Task: estimate the r2SCAN result for Cd2TeSe [Cm] (-1.5% uniaxial strain along [010]).
Answer: conduction-band effective mass 0.09 m_0

Q: What does BLYP give for MgO [P42/mnm]?
A: The calculated bandgap is 3.32 eV.
Measurements on MgO (magnesia, Fm-3m) find a band gap of 7.8 eV.

Q: What does PBE+D3(BJ) give for MoW3S7Se [P3m1] (biaxially strained by +1% in the (0001) plane)?
A: The energy difference ΔE with respect to the unstrained lattice is 3.120 meV/atom and the average in-plane stress (tensile positive) is 2.780 GPa.

Task: estimate the LDA result for GaScSi2O7 [C2].
Answer: conduction-band effective mass 0.61 m_0

Task: estimate the PBE result for WTa2C3 [I4/mmm].
Answer: calculated bandgap 0.00 eV

Q: What does r2SCAN+rVV10 give for GeZnO2 [R-3m]?
A: The calculated lowest direct band-gap energy E_dir is 0.890 eV.

Q: What does PBEsol give for CdSnGe2As4 [Cm]?
A: The calculated density is 5.750 g/cm^3, the mean nearest-neighbor separation is 2.580 Å, the unit-cell edge length a is 12.05 Å, the lattice parameter b is 5.741 Å, the lattice parameter c is 6.596 Å and the lattice angle β of the conventional cell is 121.2 deg.

Q: What does vdW-DF-cx give for Ir3La [R-3m] (at p = 12 GPa)?
A: The atomic volume is 17.4 Å^3/atom.

Task: estimate the HSE06 result for SnSi5Ge6 [Pmm2] (ε_[100] = -1.5%, uniaxial) (remark: doubtful: the step to a band edge, which was taken from another method's bands, may not hold here).
Answer: calculated bandgap 0.71 eV

Task: estimate the SevenNet-0 (machine-learned potential) result for ZnMgF4 [Cmmm].
Answer: atomic volume 11.8 Å^3/atom

Q: What does PET-OMAD-S+D3(BJ) (machine-learned potential) give for Cs2Pt3S2Se2 [Fmm2] (+2% biaxial strain in the (001) plane)?
A: The energy difference ΔE with respect to the unstrained lattice is 5.487 meV/atom and the average in-plane stress (tensile positive) is 1.764 GPa.

Task: estimate the MACE-MPA-0 (machine-learned potential) result for AgIn3O2 [R-3m].
Answer: formation energy from the elements -0.46 eV per atom

Task: estimate the PBEsol result for NiCo6Ru [Pm] (ε_[001] = -1.5%, uniaxial).
Answer: near-Fermi-level density of states (DOS, window half-width ≈ 0.2 eV) 1.373 states/eV per atom, spin polarisation of the electronic states near the Fermi level -34.20 %, largest on-site spin moment 1.648 μB, energy difference ΔE with respect to the unstrained lattice 3.082 meV/atom and uniaxial stress (+ tensile, − compressive) -5.830 GPa

Task: estimate the LDA result for ReVMo2S8 [Pmm2].
Answer: near-Fermi-level density of states (DOS, window half-width ≈ 0.4 eV) 0.360 states/eV per atom

Q: What does MACE-MPA-0 (machine-learned potential) give for PdPtSbBi [P3m1]?
A: The modulus of rigidity (Hill average) is 26.54 GPa, the polycrystalline Young's modulus (Hill) is 73.29 GPa, the elastic stiffness coefficient c11 is 136.5 GPa, the elastic stiffness coefficient c12 is 92.39 GPa, the elastic stiffness coefficient c13 is 75.37 GPa and the elastic stiffness coefficient c33 is 163.4 GPa.

Task: estimate the LDA result for hcp La [P63/mmc] (remark: without LO-TO splitting).
Answer: ω_max(Γ) 82 1/cm

Task: estimate the GFN1-xTB (tight binding) result for beta-GaN (remark: without LO-TO splitting).
Answer: ω_max(Γ) 409 1/cm
In experiments on it, the highest zone-centre phonon is 552 cm⁻¹.

Task: estimate the PBE result for InGaAlP3 [P3m1].
Answer: conduction-band effective mass 0.12 m_0

Q: What does PET-OMAD-S (machine-learned potential) give for ZnCuMg2S4 [P4mm]?
A: The formation energy from the elements is -0.87 eV per atom.

Q: What does MACE-MPA-0 (machine-learned potential) give for PbCl2 [Fm-3m] (+1.5% uniaxial strain along [110])?
A: The atomic volume is 29.4 Å^3/atom.
Measurements on unstrained PbCl2 (Pnma) find a volume of 25.91 Å³/atom (diffraction).

Task: estimate the PBEsol result for BaTaS3 [P63/mmc].
Answer: formation energy from the elements -1.56 eV per atom

Task: estimate the WC result for t-Se (remark: doubtful: it relaxed to a cell whose proportions differ from the given one's by over 8%).
Answer: directionally averaged hole effective mass (harmonic mean) 0.203 m_0
Measurements on it find a hole mass of 1.4 m_e (trigonal, density-of-states).

Q: What does LAK give for AlInB2As4 [R3m]?
A: The near-Fermi-level density of states (DOS, window half-width ≈ 0.2 eV) is 0.026 states/eV per atom.

Q: What does SevenNet-l3i5+D3(BJ) (machine-learned potential) give for AlSc4N5 [R-3m]?
A: The frequency of the lowest Γ-point optical mode (negative values denote imaginary frequencies) is 120.3 1/cm.